DFT results

Compound & Symmetry & Case & lab value & Functional & Cell volume per atom [A^3/atom] \\
\hline
Ba2IrS6 & Fm-3m & - & - & GGA-PBEsol & 21 \\
ordered Ag4Al1.5Ga1.5 & Pm, No. 6 & Pm ordering, 29% unlike pairs & - & PET-OMat-S (machine-learned potential) & 17 \\
Br3 C1 F1 & Pnma, No. 62 & P = 6 GPa & - & PET-OMAD-S+D3(BJ) (machine-learned potential) & 19 \\
Mo2 Se1 Te7 W2 & Cm, No. 8 & ε_biax = +1% in the (100) plane & - & rev-vdW-DF2 & 25 \\
zirconium nitride Zr4N5 & C2/m, No. 12 & - & - & HSE06 hybrid DFT & 13 \\
intermetallic TiNi5Cu2 & I4/mmm, No. 139 & ε_biax = +0.8% in the (001) plane & - & GAM & 12 \\
Zr6IrSb2 & P-62m & +2.4% biaxial strain in the (0001) plane & - & GGA-PBEsol & 22 \\
K2MnI6 & Fm-3m & - & - & MS1 & 41 \\
Na2MgHgF6 & R3 & R3 order with 46% unlike pairs & - & PET-MAD-S 1.6 (machine-learned potential) & 13 \\
Al4 C1 N2 O1 & I-42m, No. 121 & - & - & r2SCAN meta-GGA & 11 \\
Ge4 O9 Pb1 & C2, No. 5 & - & volume 12.59 Å³/atom (diffraction) & PET-MAD-S 1.6 (machine-learned potential) & 13 \\
zirconium titanium platinum silicide Zr2TiPt4Si4 & Immm, No. 71 & uniaxial [010] strain of +1.2% & - & MACE-MPA-0 (machine-learned potential) & 16 \\
Ba4Zn6TlInSn8 & I-42m & - & - & HSE03 & 27 \\
lead niobium oxide Pb2NbO4 & I4/mmm, No. 139 & - & - & BEEF-vdW & 16 \\
Na2Ge2Se5 & P21/c & - & Na2Ge2Se5 (Pna21): volume 26.54 Å³/atom (293 K, diffraction) & vdW-DF-C09 & 28 \\
Ti4Al & I4/mmm & - & - & r2SCAN meta-GGA & 17 \\